First-principles data

| Crystal | Symmetry | Case | Method | Result | expt. |
|---|---|---|---|---|---|
| trigonal ordered Al₂P₀.₅Sb₀.₅Bi | P3m1, No. 156 | (112̄0) facet, 6.5 Å slab | GGA-PBE | electron affinity (EA) 4.39 eV | - |
| tetragonal HgK₂O₂ | I4/mmm, No. 139 | - | GGA-PBEsol | mean atomic volume 21.1 A^3/atom | volume = 21.47 Å³/atom (diffraction) |